Simulation summary

GGA-PBEsol predicts that the (110) face of PdRuZr₂ [P4/mmm] (4.6 Å thick film) has a calculated E_gap of 0.0 eV.

MS2 predicts that AgClHgS [Pmma] has a calculated E_gap of 1.6 eV.

GGA-PBEsol predicts that Ga2Al2N3P [Cmm2] has a calculated E_gap of 0.2 eV.

HISS predicts that the (001) face of NbO₄V [I4₁/a] (12.6 Å thick film) has a calculated E_gap of 3.4 eV.

HSEsol gives the (101) face of PtY₅Zn₄ [P4/mmm] (10.4 Å thick film) a calculated E_gap of 0.0 eV.

HISS predicts that the (001) face of Cs₂F₇Pa [C2/c] (13.9 Å thick film) has a calculated E_gap of 7.4 eV.

r²SCAN predicts that the (100) face of Ni₃Pt [I4/mmm] (9.0 Å thick film) has a calculated E_gap of 0.0 eV.

r²SCAN gives the (110) face of Fe₄Pt [I4/m] (4.6 Å thick film) a calculated E_gap of 0.0 eV.

SOGGA gives Fe₇V₆ [R3̄m] (remark: doubtful) a calculated E_gap of 0.0 eV.

HSE gives Ag₂GeTe₃ [Imm2] a calculated E_gap of 0.0 eV. Measurements on Ag2GeTe3 (phase not stated) find a band gap of 0.25 eV (electrical).

M06-SX predicts that HgMg₃STe₄Zn [Cm] has a calculated E_gap of 1.1 eV.

HSE predicts that Bi2Se3 [P21/m] has a calculated E_gap of 1.5 eV. Experiment gives Bi2Se3 (tetradymite, R-3m) a band gap of 0.27 eV (298 K).

HSE gives the (112̄0) face of BaGa₂Ir [R3̄m] (8.6 Å thick film) a calculated E_gap of 0.0 eV.

PBEsol+DMFT gives MoNiP₂Sr [I4̄m2] a calculated E_gap of 0.0 eV.

HSEsol predicts that the (100) face of Ba₄LaO₅ [I4] (17.1 Å thick film) has a calculated E_gap of 0.0 eV.

HSE gives the (112̄0) face of Cd₃STe₂ [P3m1] (11.1 Å thick film) a calculated E_gap of 2.0 eV.

HSE predicts that the (010) face of GaNi₂Y₂ [Immm] (13.2 Å thick film) has a calculated E_gap of 0.0 eV.

mBEEF predicts that the (100) face of MgPdSi₂Sr [I4̄m2] (6.3 Å thick film) has a calculated E_gap of 0.0 eV.

r²SCAN gives the (10-10) surface of AgAl5 [P-3m1] (5.0 Å film) a calculated E_gap of 0.0 eV.

r²SCAN+rVV10 predicts that the (100) face of CuLaPdSn₂ [P4/nmm] (6.7 Å thick film) has a calculated E_gap of 0.0 eV.

r²SCAN predicts that the (010) face of double perovskite Ca₂FeO₆Os (8.3 Å thick film) (remark: doubtful: the run may have ended in a false, metastable or unconverged electronic or spin state) has a calculated E_gap of 0.0 eV. Experiment gives bulk Ca2FeO6Os (P21/c) a band gap of 1.2 eV.

GGA-PBEsol predicts that the (110) face of Ba₃Ca₂Sr [P4/mmm] (13.2 Å thick film) has a calculated E_gap of 0.0 eV.

HISS+SOC gives a free-standing 2D crystal of MoTe₂ (molybdenum ditelluride) [P6̄m2] (thickness of 2 layers) a calculated E_gap of 1.2 eV. When MoTe2 (P63/mmc) is measured, the optical gap is 1.19 eV (film, 1 layer, 2 K, photoluminescence).

HSE predicts that the (100) face of GeIrLaN [P4/nmm] (12.1 Å thick film) has a calculated E_gap of 0.0 eV.

HISS+SOC predicts that ordered In₀.₂Ga₀.₈As [I4̄m2] has a calculated E_gap of 1.2 eV. Measurements on In0.2Ga0.8As (alloy, F-43m) find a band gap of 1.13 eV (film, 300 K, direct; epitaxial single crystal on (100) GaAs, n = 1e17-1e18 cm-3, electroreflectance).

r²SCAN gives a (10-11) film of Au4InGa2 (about 11 Å thick (on the ordered crystal's own axes)) a calculated E_gap of 0.0 eV.

TASK gives NiPdSb₂Sr [P4/nmm] a calculated E_gap of 0.0 eV.

HSE gives Sr2Ag4Te3S [Amm2] a calculated E_gap of 1.3 eV.

LDA gives the (001) face of MgB₄ (magnesium tetraboride) [Pnma] (14.8 Å thick film) a calculated E_gap of 0.0 eV.

HSE predicts that CuMn₂Pt [F222] (remark: not the ground state) has a calculated E_gap of 0.0 eV.

HSE gives Ga₂Ni₅Pt₂ [C2/m] a calculated E_gap of 0.0 eV.

HSE gives GaGeMn₂ [I4mm] a calculated E_gap of 0.0 eV.